| Crystal | Symmetry | System | Method | Remark | Result | measured |
|---|---|---|---|---|---|---|
| ordered CdS0.5Se0.5 | #115 | (001) plane strained biaxially by -3.6%, remaining dimensions unchanged | PBE+rVV10L | - | me* 0.09 m_0 | - |
| Zr2ZnCaO6 | #123 | - | MACE-MPA-0 (machine-learned potential) | - | frequency of the lowest Γ-point optical mode (negative values denote imaginary frequencies) -184.7 cm^-1 | - |
| PtPdSe4 | P21/c | at 2 GPa | LDA | - | computed band gap 0.0 eV | - |
| ordered PtS1.5Se0.5 | #156 | - | LDA | doubtful | average DOS within approximately ±0.2 eV of the Fermi level 0.128 states/eV per atom | - |
| Zr5CaBa4O15 | #65 | uniaxial strain ε = +1% along [001] | PET-OMat-S (machine-learned potential) | - | strain energy 1.134 meV/atom; stress along the uniaxial loading direction (positive for tension) 2.407 GPa | - |
| FeNaO2 | #166 | uniaxial strain ε = +0.8% along [0001] | r2SCAN | - | computed band gap 0.2 eV | - |
| Fe4NiMgO8 | #160 | -2.4% equibiaxial strain in (0001) | LAK | not the ground state | net magnetization 1.6 Bohr magnetons per atom | Fe4NiMgO8 (alloy, Fd-3m): saturation moment per atom 0.2132 μB (nanostructure, 5 K, SQUID saturation magnetization) |
| orthorhombic NiSmO3 | - | - | PBE+U | - | formation energy from the elements -2.5 eV atom⁻¹ | - |
| La2ScAlO6 | I4/m | +1% biaxial strain in the (100) plane | PBEsol | - | computed band gap 3.4 eV | - |
| Nb3Ta3PtAl | R3 | on the lattice of Nb3Mo3PtAl | WC | - | average DOS within approximately ±0.2 eV of the Fermi level 1.283 states/eV per atom | - |
| WSeTe | #187 | +1% equibiaxial strain in (0001) | PBE+D3(BJ) | - | strain along the (0001) plane normal -0.404 % | - |
| ZrTiH4 | C2/m | - | r2SCAN | - | electronic density of states at the Fermi level N(EF) 0.258 states/eV per atom | - |
| hexagonal diamond Si | P63/mmc | - | GW (G₀W₀@PBE) | - | computed band gap 1.0 eV | optical gap 1.2 eV (4H, single crystal) |
| InBiSe3 | - | freestanding sheet, under an in-plane biaxial strain of +0.8% | HSE06@PBE | doubtful | electron affinity 4.9 eV | - |
| SiO2 | Pna21 | +3.6% uniaxial strain along [001] | PBEsol | - | me* 0.54 m_0 | SiO2 (amorphous): electron mass 0.5 m_e (film, tunnelling effective mass, thermally grown thin oxide, Fowler-Nordheim tunnelling) |
| AgSbSeTe | #156 | -1% equibiaxial strain in (0001) | MACE-MPA-0 (machine-learned potential) | - | strain energy 1.180 meV/atom; average in-plane stress (tensile positive) -0.702 GPa | - |
| AgCoNiAl3 | P3m1 | - | PBEsol | - | average DOS within approximately ±0.2 eV of the Fermi level 0.454 states/eV per atom | - |
| BiCuO2 | #62 | - | PBEsol | - | me* 0.83 m_0 | - |
| SnVS4 | #10 | +1.5% equibiaxial strain in (100) | PBE+D3(BJ) | - | mean atomic volume 20 Å^3/atom | - |
| lonsdaleite (C) | #194 | under 6 GPa pressure | PET-MAD-S 1.6+D3(BJ) (machine-learned potential) | - | mean atomic volume 6 Å^3/atom | C (P63/mmc) at ambient pressure: volume 5.56 Å³/atom (diffraction) |
| TiZrPb2O6 | #99 | +1.2% equibiaxial strain in (001) | CHGNet 0.3.0 (machine-learned potential) | doubtful: it relaxed to a cell whose proportions differ from the given one's by over 8% | mean atomic volume 15 Å^3/atom | - |
| PbBaN2C2S2Cl2 | #6 | uniaxial strain ε = -1.6% along [010] | HSE06@PBE | - | computed band gap 3.8 eV | - |
| 3C-SiC | - | - | PET-MAD-S 1.6+D3(BJ) (machine-learned potential) | - | bulk modulus 208 GPa | bulk modulus 227 GPa (3C, Raman) |
| A15 PtNb3 | - | under 4 GPa pressure | LAK | - | mean atomic volume 18 Å^3/atom | PtNb3 (Pm-3n) at ambient pressure: volume 17.16 Å³/atom (diffraction) |